Simulation summary

Compound  Space group  System  Method  Remark  Result  experiment
Sb2SSeTe  R3m  point defect Br_S, under -1.5% of biaxial strain in the (0001) plane, 1 in 7  PBE+D3(BJ)  -  lattice constant a 3.997 Å; lattice constant c 29.12 Å; mean distance from the doped site to its 6 nearest neighbours 3.073 Å; change in volume per atom 1.507 %  -
LuNi2B2C(100) slab  I4/mmm  5.1 Å film  LDA  -  surface energy 2.75 J/m²  -
SnSSe  -  neutral point defect V_S in a sheet, 36-atom cell  PBE  doubtful  ionization potential 5.57 eV  -
6H-ZnS  P63mc  -  r²SCAN  -  theoretical widest gap near the Fermi level 2.743 eV; theoretical gap between filled and empty levels 2.743 eV  band gap = 3.84 eV (6H)
Ti4Si3Ge  Fmmm  Zr substituting for Ti (site 2 of 2), 1 in 16  PBEsol  -  substitution energy 0.12 eV  -
PbSi2Ge3  P3m1  point defect As_Ge (next to 1 Pb and 3 Si), under +0.75% of biaxial strain in the (0001) plane ({111} on the underlying cubic axes), 1 in 12  PBE  -  density of states within about 0.4 eV of the Fermi level 0.232 states/eV per atom  -
IrPdSi2(100) slab  Pmn2_1  8.7 Å film  RPBE  -  work function 4.65 eV  -
Ga4AlAs2Sb3  R3m  neutral point defect V_Sb (next to 1 Al and 3 Ga), 30-atom cell, from the pure elements  r²SCAN  doubtful: it includes the strain energy of another functional's geometry  formation energy 3.23 eV  -
ScInGeSiO7  P1  -  PBEsol  -  transverse speed of sound in a polycrystal 3.466 km/s; elastic Debye temperature 502.1 K  -
MoFePtNi  P4mm  -  PBE  -  longitudinal speed of sound in a polycrystal 5.384 km/s; transverse speed of sound in a polycrystal 2.951 km/s; elastic Debye temperature 410.8 K  -
chalcopyrite ZnSnP2(110) slab  -  7.9 Å film  HSE06@PBE  -  ionization potential 5.56 eV  ZnSnP2 (I-42d): ionisation energy = 5.2 eV
PdNiSi  Cm  point defect As_Si (next to 4 Ni and 5 Pd), 1 in 9  PBEsol  -  density of states within about 0.4 eV of the Fermi level 0.226 states/eV per atom  -
CaPbZrHfO6  R3m  -  r²SCAN  -  density 7.168 g/cm³; mean distance to the nearest neighbour 2.103 Å; lattice constant a 5.814 Å; lattice constant c 14.55 Å; mean distance from Pb to its 3 nearest neighbours 2.462 Å; mean distance from Ca to its 3 nearest neighbours 2.391 Å  -
In2AlP2Sb(010) slab  Imm2  8.6 Å film  r²SCAN+D4  -  theoretical smallest direct gap 0.995 eV  -
ordered Hf0.5Ti0.5S2  P2/m  two-dimensional crystal, 1 layer  LDA  -  ionization potential 6.19 eV  -
1T-TaS2  P-3m1  two-dimensional crystal, 2 layers  r²SCAN+D3(BJ)  -  work function 5.13 eV  TaS2 (P-3m1): work function = 5.2 eV
NbMoB4  P6/mmm  point defect W_Nb, 1 in 4  PBEsol  -  lattice constant a 3.060 Å; lattice constant c 6.504 Å; mean distance from the doped site to its 12 nearest neighbours 2.403 Å; change in volume per atom -0.561 %  -
AuCuInSn  P3m1  -  PBE  doubtful: it includes the strain energy of another functional's geometry  energy of mixing from AuCuSn2 and AuCuIn2 in the P-3m1 structure -8.543 meV/atom  -
Ti8C5  R-3m  point defect N_C (site 2 of 3), 1 in 20  r²SCAN  -  density of states within about 0.4 eV of the Fermi level 0.459 states/eV per atom  -
WMoSTe3  P3m1  point defect Br_S, under +2.4% of biaxial strain in the (0001) plane (on the ordered crystal's own axes), 1 in 4  HSE06  -  largest spin moment on one atom 1.045 μB  -
MnNiP  P-62m  -  PBEsol  -  lattice constant a 5.782 Å; lattice constant c 3.403 Å  -
SnPb2S3  Immm  -  PET-OMAD-S (machine-learned potential)  -  volume 25.0 Å³ per atom  -
InGa3AsPSb2(010) slab  Cm  4.2 Å film  r²SCAN  -  electron affinity 3.67 eV  -
HfSSe  C2/m  -  r²SCAN+D3(BJ)  -  mean spacing of the layers 6.093 Å  -
ordered InTe0.5Se0.5  C2/m  two-dimensional crystal, 1 layer  r²SCAN+D3(BJ)  -  hole mass (harmonic mean over directions) 0.811 m_e  -
zinc-blende AlAs(110) slab  F-43m  4.0 Å film  MACE-MPA-0 (machine-learned potential)  -  surface energy 0.63 J/m²  -
NbPSe(100) slab  Immm  3.4 Å film  PBE  doubtful: it includes the strain energy of another functional's geometry  surface energy 0.77 J/m²  -
ScGe  Cmcm  -  LDA  doubtful: it includes the strain energy of another functional's geometry  formation energy -0.92 eV per atom  -
TiCrO4(100) slab  Pmn2_1  4.4 Å film  r²SCAN  -  net magnetic moment 0.33 μB per atom  -
SrCaCd4Sb4  C2/m  -  MACE-MPA-0 (machine-learned potential)  -  transverse speed of sound in a polycrystal 1.516 km/s; elastic Debye temperature 162.2 K  -
rock-salt LaAs  Fm-3m  (110) surface, 15.3 Å film  PBE  -  surface energy 1.10 J/m²  -
CuPt-ordered In0.5Ga0.5As(11-20) slab  -  6.2 Å film  PBEsol  -  electron affinity 4.70 eV  -